Formula  Symmetry  Case  Theory  Result  measured
Sr₂AlO₃H  I4mm  +1.5% isotropic strain within the (110) plane  r2SCAN  lattice constant a 3.775 Å; c-axis lattice parameter 13.03 Å; ρ 4.495 g/cm3; mean nearest-neighbour distance 2.146 Å; smallest first-neighbour distance of strontium 2.511 Å; largest Sr–ligand distance in the first coordination shell 2.733 Å  -
Pt₃TeS₅  Cm  +3% [010] uniaxial strain  r2SCAN+D3(BJ)  lattice constant a 11.79 Å; cell parameter along the b axis 3.737 Å; c-axis lattice parameter 8.181 Å; ρ 8.139 g/cm3; mean nearest-neighbour distance 2.416 Å; smallest first-neighbour distance of platinum 2.358 Å  -
NaYSSe  R3m  -  r2SCAN  lattice constant a 4.049 Å; c-axis lattice parameter 20.30 Å; ρ 3.853 g/cm3; mean nearest-neighbour distance 2.832 Å  -
Zn4SSe3  P3m1  at 4.5 GPa  HSE06  lattice constant a 3.895 Å; c-axis lattice parameter 12.81 Å; ρ 5.234 g/cm3; mean nearest-neighbour distance 2.374 Å; smallest first-neighbour distance of selenium 2.403 Å; largest Se–ligand distance in the first coordination shell 2.427 Å  -
CdZn₅SSe₅  Cm  -  HSE06  lattice constant a 15.03 Å; cell parameter along the b axis 4.037 Å; c-axis lattice parameter 9.655 Å; ρ 5.098 g/cm3; mean nearest-neighbour distance 2.444 Å; β angle of the conventional unit cell 105.6 degrees  -
Y₃Au₂Zn  P4/mmm  -  r2SCAN  lattice constant a 3.589 Å; c-axis lattice parameter 10.67 Å; ρ 8.772 g/cm3; mean nearest-neighbour distance 3.085 Å; average distance between Y and its 8 nearest neighbours 3.099 Å  -
Ti2VC3  Immm  -  r2SCAN  lattice constant a 3.011 Å; cell parameter along the b axis 4.263 Å; c-axis lattice parameter 9.049 Å; ρ 5.223 g/cm3; mean nearest-neighbour distance 2.119 Å  -
BaRh₂GeAs  I4mm  +1.5% isotropic strain within the (001) plane  r2SCAN  lattice constant a 4.157 Å; c-axis lattice parameter 12.68 Å; ρ 7.440 g/cm3; mean nearest-neighbour distance 2.648 Å; smallest first-neighbour distance of barium 3.462 Å; largest Ba–ligand distance in the first coordination shell 4.157 Å  -
L12 VPd₃  -  -  r2SCAN  lattice constant a 3.877 Å; ρ 10.55 g/cm3; mean nearest-neighbour distance 2.742 Å; average distance between Pd and its 12 nearest neighbours 2.742 Å  -
Fe₃GaAl₂  P4/mmm  -  PBEsol  lattice constant a 2.851 Å; c-axis lattice parameter 8.525 Å; ρ 6.980 g/cm3; mean nearest-neighbour distance 2.457 Å; smallest first-neighbour distance of gallium 2.458 Å; largest Ga–ligand distance in the first coordination shell 2.458 Å  -
Zn₃In₂Se₆  R3  -  PBEsol  lattice constant a 6.933 Å; c-axis lattice parameter 19.79 Å; ρ 5.441 g/cm3; mean nearest-neighbour distance 2.465 Å; average distance between Zn and its 4 nearest neighbours 2.463 Å  -
Hf3Se2  I4/mmm  +1% uniaxial strain along [110]  r2SCAN+D3(BJ)  lattice constant a 3.553 Å; c-axis lattice parameter 16.73 Å; ρ 10.90 g/cm3; mean nearest-neighbour distance 2.732 Å; smallest first-neighbour distance of selenium 2.706 Å; largest Se–ligand distance in the first coordination shell 2.839 Å  -
lithium hydrogen selenide (LiHSe)  Cc  +1.6% [001] uniaxial strain  HSE06  lattice constant a 5.843 Å; cell parameter along the b axis 5.846 Å; c-axis lattice parameter 6.499 Å; ρ 2.605 g/cm3; mean nearest-neighbour distance 1.851 Å; smallest first-neighbour distance of hydrogen 1.468 Å  -
ordered ZnSe₀.₅Te₀.₅  P-4m2  +0.5% [001] uniaxial strain  r2SCAN  lattice constant a 4.166 Å; c-axis lattice parameter 5.903 Å; ρ 5.468 g/cm3; mean nearest-neighbour distance 2.524 Å; smallest first-neighbour distance of tellurium 2.615 Å; largest Te–ligand distance in the first coordination shell 2.615 Å  -
Ru5Ni  P-6m2  +2.4% uniaxial strain along [1-100]  r2SCAN  lattice constant a 2.733 Å; c-axis lattice parameter 12.48 Å; ρ 11.78 g/cm3; mean nearest-neighbour distance 2.586 Å; smallest first-neighbour distance of ruthenium 2.555 Å; largest Ru–ligand distance in the first coordination shell 2.733 Å  -
Ir₂Rh₂Cu  Cm  -  r2SCAN  lattice constant a 8.452 Å; cell parameter along the b axis 3.785 Å; c-axis lattice parameter 5.980 Å; ρ 16.04 g/cm3; mean nearest-neighbour distance 2.657 Å; β angle of the conventional unit cell 135.0 degrees  -
RuPt₃  P4/mmm  -  r2SCAN  lattice constant a 2.748 Å; c-axis lattice parameter 7.857 Å; ρ 19.21 g/cm3; mean nearest-neighbour distance 2.707 Å  -
Sr₂PdO₃  Immm  -  r2SCAN  lattice constant a 3.533 Å; cell parameter along the b axis 4.000 Å; c-axis lattice parameter 12.80 Å; ρ 6.053 g/cm3; mean nearest-neighbour distance 2.172 Å; average distance between Pd and its 4 nearest neighbours 2.025 Å  a = 3.539, b = 3.985, c = 12.847 Å (diffraction, on the paper's own axes), density = 6.06 g/cm³ (X-ray density, X-ray powder diffraction)
Sr₂MgTeO₆  C2/m  -  HSE06  lattice constant a 9.685 Å; cell parameter along the b axis 5.592 Å; c-axis lattice parameter 5.622 Å; ρ 5.663 g/cm3; mean nearest-neighbour distance 2.057 Å; β angle of the conventional unit cell 125.4 degrees  -
SrMgZnGa₂  I-4m2  +1.5% isotropic strain within the (110) plane  r2SCAN  lattice constant a 4.413 Å; c-axis lattice parameter 11.48 Å; ρ 4.706 g/cm3; mean nearest-neighbour distance 2.782 Å; smallest first-neighbour distance of magnesium 2.718 Å; largest Mg–ligand distance in the first coordination shell 2.718 Å  -
La₂GeMoO₈  I-4  -  HSE06  lattice constant a 5.282 Å; c-axis lattice parameter 11.70 Å; ρ 5.847 g/cm3; mean nearest-neighbour distance 1.892 Å; average distance between La and its 8 nearest neighbours 2.510 Å  -
FeCoAl₂  Fm-3m  under 5 GPa pressure  r2SCAN  lattice constant a 5.616 Å; ρ 6.327 g/cm3; mean nearest-neighbour distance 2.432 Å; smallest first-neighbour distance of iron 2.432 Å; largest Fe–ligand distance in the first coordination shell 2.432 Å; ΔV/V -2.372 %  -
MgGa₂Te₄  R-3m  -  r2SCAN+D3(BJ)  lattice constant a 4.214 Å; c-axis lattice parameter 41.85 Å; ρ 5.216 g/cm3; mean nearest-neighbour distance 2.625 Å  -
As3PTe6  Pm  -  r2SCAN+D3(BJ)  lattice constant a 7.000 Å; cell parameter along the b axis 4.002 Å; c-axis lattice parameter 10.24 Å; ρ 6.045 g/cm3; mean nearest-neighbour distance 2.688 Å; β angle of the conventional unit cell 102.0 degrees  -